A (11$\bar{2}$0)-oriented surface of CoNiCu$_{2}$ (space group R$\bar{3}$m, rhombohedral) (7.4 Å thick layer) was studied in EAM (force field), where its surface energy per unit area equals 1.9 J m-2.
A (110)-oriented surface of Y$_{2}$NiF$_{8}$ (space group C2/m, monoclinic) (5.5 Å thick layer) was studied in hybrid DFT (HSE06), where its average nearest-neighbor distance equals 2.022 Å, its slab thickness between the outermost nuclei equals 5.479 Å and its minimum interatomic distance equals 1.908 Å.
Within DFT (PBEsol), the (110) surface of Fe3Co2 (space group P4/mmm) (5.9 Å film) is found to have a density of states within about 0.2 eV of the Fermi energy of 0.788 states/eV per atom, a spin polarization P close to the Fermi level of -53.07 % and a highest spin moment of any atom of 2.865 Bohr magnetons.
Within DFT (PBEsol), a neutral missing Pb atom (V$_{\mathrm{Pb}}$) in PbSnSe$_{2}$ (space group P$\bar{1}$, triclinic) (calculated in a cell of 32 atoms) is found to have a calculated gap between the highest occupied and lowest unoccupied levels of 0.000 eV.
A (010)-oriented surface of GaAlNSb (space group Cc, monoclinic) (7.5 Å thick layer) was studied in optB88-vdW (remark: doubtful: it includes the strain energy of another functional's geometry), where its surface energy per unit area equals 0.7 J m-2.
A (010)-oriented surface of Sc$_{2}$InN$_{3}$ (space group Pmmn, orthorhombic) (4.5 Å thick layer) was studied in DFT (PBEsol), where its surface energy per unit area equals 1.1 J m-2.
Within hybrid DFT (HSE06), Co2AgCu (space group R-3m) (remark: doubtful: it includes the strain energy of another functional's geometry) is found to have a ΔH$_{f}$ of 0.2 eV per atom.
A (100)-oriented surface of SrRh$_{2}$SiAs (space group I4mm, tetragonal) (6.2 Å thick layer) was studied in hybrid DFT (HSE06), where its calculated band gap E$_{g}$ equals 0.0 eV.
Within hybrid DFT (HSE06), a (001) surface slab of NbGaF$_{6}$ (ca. 13 Å thick, in the ordered crystal's own setting, outermost F sites occupied by Br) is found to have a VBM depth below vacuum of 7.7 eV.
B$_{4}$P$_{3}$As (space group P3m1, trigonal) was studied in hybrid DFT (HSE06), where its calculated largest E$_{g}$ near the Fermi energy equals 1.628 eV and its calculated gap between the highest occupied and lowest unoccupied levels equals 1.628 eV.
Within DFT (PBEsol), KNa$_{3}$H$_{4}$ (space group Pm$\bar{3}$m, cubic) is found to have an isotropic shear modulus μ (Hill approximation) of 16.34 GPa, a VRH Young's modulus of 38.84 GPa, an alloy formation enthalpy from the Fm$\bar{3}$m parent compounds KH and NaH of 44.88 meV/atom, a Hill-averaged Poisson ratio of 0.189, a speed of sound (longitudinal, polycrystalline) of 5.427 km/s and an isotropic aggregate V$_{S}$ of 3.362 km/s.
Within MS0, a two-dimensional crystal of Ni$_{2}$Se$_{3}$S (space group C2/m, monoclinic) (1 monolayer) is found to have a VBM depth below vacuum of 5.2 eV.
Within hybrid DFT (HSE06), CaZnIn (space group Pnma, orthorhombic) is found to have a density of states within about 0.4 eV of the Fermi energy of 0.338 states/eV per atom.
The (110) surface of ZnHfN2 (space group I-42d) (8.3 Å film) was studied in DFT (r2SCAN), where its E$_{vac}$ − E$_{CBM}$ equals 2.5 eV.
A (100)-oriented surface of NiCu (space group Pnma, orthorhombic) (10.5 Å thick layer) was studied in hybrid DFT (HSE06), where its calculated band gap E$_{g}$ equals 0.0 eV.
Within DFT (PBEsol), BaMg2Si2 (space group I4/mmm) is found to have an average volume per atom of 23 Å3/atom. In experiments on it, the volume is 23.98 Å³/atom (diffraction).
Within mBEEF, Na$_{4}$Li$_{4}$HfSnO$_{8}$ (space group P$\bar{1}$, triclinic) is found to have a median optical transition energy of 9.325 eV.
Sr4AsP3F4 (space group Cm) was studied in DFT (PBEsol) (remark: doubtful: it relaxed to a cell whose proportions differ from the given one's by over 8%), where its density of states within about 0.4 eV of the Fermi energy equals 0.155 states/eV per atom and its alloy formation enthalpy from the Cmcm parent compounds SrAsF and SrPF equals 3.361 meV/atom.
A substitutional Cd atom (Cd$_{\mathrm{Mo}}$) in molybdenum (1-in-32 replacement) was studied in DFT (PBEsol) (remark: doubtful), where its ΔE$_{sub}$ equals 1.5 eV.
Sc$_{6}$PTe$_{3}$Se$_{2}$ (space group C2/m, monoclinic) was studied in MS-PBEl, where its density of states within about 0.4 eV of the Fermi energy equals 0.442 states/eV per atom.
A (100)-oriented surface of Ti$_{2}$CoIn (space group C2/m, monoclinic) (12.3 Å thick layer) was studied in BEEF-vdW, where its workfunction equals 3.2 eV.
disilver trioxide (space group Fdd2, orthorhombic) was studied in TM, where its calculated largest E$_{g}$ near the Fermi energy equals 0.596 eV and its calculated gap between the highest occupied and lowest unoccupied levels equals 0.596 eV.
Within optPBE-vdW, a neutral Ga antisite on the Sn site (Ga$_{\mathrm{Sn}}$) in Y$_{3}$NiGa$_{3}$Sn$_{2}$ (space group P31m, trigonal) (pure-element reservoirs, 27-atom supercell) (remark: doubtful: it includes the strain energy of another functional's geometry) is found to have an E$_{f}$ of -0.2 eV.
Within rVV10, a neutral missing Se atom (V$_{\mathrm{Se}}$) (site 3 of 4) in Mg$_{2}$PbSnSe$_{4}$ (space group Pmm2, orthorhombic) (calculated in a cell of 32 atoms) is found to have a calculated largest E$_{g}$ near the Fermi energy of 0.314 eV and a calculated gap between the highest occupied and lowest unoccupied levels of 0.314 eV.